DFT results

Crystal, Space group, Case, Functional, Remark, Result, experiment
Co2NiGa3, P-3m1, -, GGA-PBEsol, -, ΔE_f -0.34 eV atom⁻¹, -
LaPdGe2, Cmcm, -, HSE, -, density of states within about 0.2 eV of the Fermi energy 0.308 states/eV per atom, -
Ba2CuO3, Immm, "Y_Ba center, doped with 25% yttrium", MS0, -, density of states within about 0.4 eV of the Fermi energy 0.251 states/eV per atom, -
chalcopyrite CuBS2, -, -, DD-RSH-CAM, -, theoretical largest energy gap near the Fermi level 3.155 eV; theoretical energy gap between occupied and unoccupied states 3.155 eV, "band gap 3.61 eV (powder, UV-Vis diffuse reflectance)"
Nb6Mo5Rh, Immm, "(001) facet, film thickness 20.3 Å", HSE, doubtful: it includes the strain energy of another functional's geometry, surface energy γ 3.14 J/m², -
La3PSe2, P-3m1, "neutral V_Se center, 24 atoms per supercell, pure elements as reference", GGA-PBEsol, -, formation energy E_f 4.61 eV, -
Ni2B, I4/mcm, -, r²SCAN, -, unit cell dimension a 4.927 angstrom; unit-cell edge length c 4.215 angstrom, "a = 4.993, c = 4.249 Å (CuAl2 type)"
Li6NCl3, P-3m1, -, PET-OMat-S (machine-learned potential), -, frequency of the lowest Γ-point optical mode (negative values denote imaginary frequencies) 81.89 cm-1, -
NbIr3, R-3m, -, SevenNet-0 (machine-learned potential), -, longitudinal acoustic velocity (polycrystalline average) 4.604 km s⁻¹; v_t (polycrystal) 1.825 km s⁻¹; Debye temperature from elastic constants 248.8 K, -
Sr2Sc2O5, C2/m, -, r2SCAN+rVV10, -, hole effective mass (harmonic mean over directions) 1.400 m_0, -
ZrTiPt10, C2/m, -, GGA-PBEsol, -, ΔE_f -0.66 eV atom⁻¹, -
Ta4Nb3, R-3m, "(0001) facet, film thickness 6.6 Å", HSE, doubtful: it includes the strain energy of another functional's geometry, surface energy γ 2.90 J/m², -